First-principles data

Crystal	Symmetry	Method	Mean atomic volume [Å³/atom]	measured
tetragonal AlLiS₂	I4̄2d	r2SCANh	20.1	-
hexagonal Cs₅SeI₃	P6₃cm	r2SCAN+rVV10	51.7	-
orthorhombic CuCaNa₂F₇	Cmmm	r²SCAN	12.8	-
trigonal CaNaPO₄	P3m1	r2SCAN+rVV10	12.7	CaNaPO4 (Pna21): volume = 12.04 Å³/atom (diffraction)
UNb2B6	P6/mmm	GGA-PBE	9.9	-
Li8SnB	I4/mmm	GGA-PBE	17.3	-
trigonal RuMnNaBr₆	P312	r2SCAN+U+rVV10	25.4	-
tetragonal CrK₂I₄F	P4/mmm	r2SCAN+U	35.3	-
tetragonal CoAsO₄	I4̄	r2SCAN+U	16.6	-
tetragonal WMgSi₂	P4/mmm	r²SCAN	15.5	-
tetragonal WGe₂	I4/mmm	r²SCAN	15.1	-
orthorhombic PtNiGe₂O₆	Cmmm	r2SCAN+U	10.3	-